Simulation summary

According to r2SCAN, from the optical spectrum, PbCu2Te3 (No. 11) has an ωp,intra of 3.57 eV.

According to r2SCAN+rVV10, from the optical spectrum, LiAcSb2S (No. 129) has an ωp,intra of 5.54 eV.

At the PBEsol, from the optical spectrum level, Na2Au2Sn (No. 166) (wavelength: 633, thickness: 10) shows an ωp,intra of 6.12 eV.

According to r2SCAN, from the optical spectrum, CaRu2Ge2 (No. 139) has an ωp,intra of 2.99 eV.

At the r2SCAN, from the optical spectrum level, YGa3 (No. 221) shows an ωp,intra of 7.17 eV.

At the r2SCAN, from the optical spectrum level, Sn12As2P7 (No. 164) shows an ωp,intra of 4.46 eV.

According to PBEsol, from the optical spectrum, Cr2B3 (Cmcm) (wavelength: 450, thickness: 10) has an ωp,intra of 4.17 eV.

At the r2SCAN, from the optical spectrum level, BaSbO3 (No. 221) shows an ωp,intra of 4.19 eV.

At the r2SCAN, from the optical spectrum level, gamma′-Cu3Al (wavelength: 1240, thickness: 10) shows an ωp,intra of 8.16 eV.

At the r2SCAN+rVV10, from the optical spectrum level, MgZr2CF4 (P-3m1) shows an ωp,intra of 3.79 eV.

According to r2SCAN, from the optical spectrum, 1T-tantalum(IV) selenide has an ωp,intra of 4.28 eV. As measured, TaSe2 (P63/mmc) has a plasma energy of 0.746 eV (single crystal, along c, polarised reflectivity).

According to r2SCAN+rVV10, from the optical spectrum, Sr4In2N (No. 141) has an ωp,intra of 2.09 eV.

At the PBEsol, from the optical spectrum level, Sc2Cd6SnC (No. 166) (wavelength: 600, thickness: 10) shows an ωp,intra of 4.58 eV.

At the r2SCAN, from the optical spectrum level, Cu2ZnGa (No. 62) (wavelength: 633, thickness: 10) shows an ωp,intra of 7.92 eV.

At the r2SCAN, from the optical spectrum level, Li2CdSb (No. 225) shows an ωp,intra of 6.34 eV.

At the r2SCAN+rVV10, from the optical spectrum level, ThGeSe (No. 139) (wavelength: 633, thickness: 10) shows an ωp,intra of 3.54 eV.

According to PBEsol, from the optical spectrum, Y2NiTe6 (No. 38) (wavelength: 633, thickness: 10) has an ωp,intra of 5.78 eV.

At the r2SCAN, from the optical spectrum level, LiPd3Al6 (P-3m1) shows an ωp,intra of 7.19 eV.

At the r2SCAN, from the optical spectrum level, PtCu4Zn2 (No. 71) shows an ωp,intra of 7.53 eV.

At the r2SCAN, from the optical spectrum level, RuOsBeO (No. 156) (wavelength: 633, thickness: 10) shows an ωp,intra of 5.29 eV.

According to r2SCAN, from the optical spectrum, MgPt2Al (No. 123) has an ωp,intra of 6.52 eV.

According to r2SCAN+rVV10, from the optical spectrum, Ca2Cu2Br (No. 194) (wavelength: 633, thickness: 10) has an ωp,intra of 4.17 eV.

According to r2SCAN, from the optical spectrum, BaHgGe (No. 187) has an ωp,intra of 1.55 eV.

According to r2SCAN, from the optical spectrum, NbSbHS2 (No. 187) has an ωp,intra of 5.97 eV.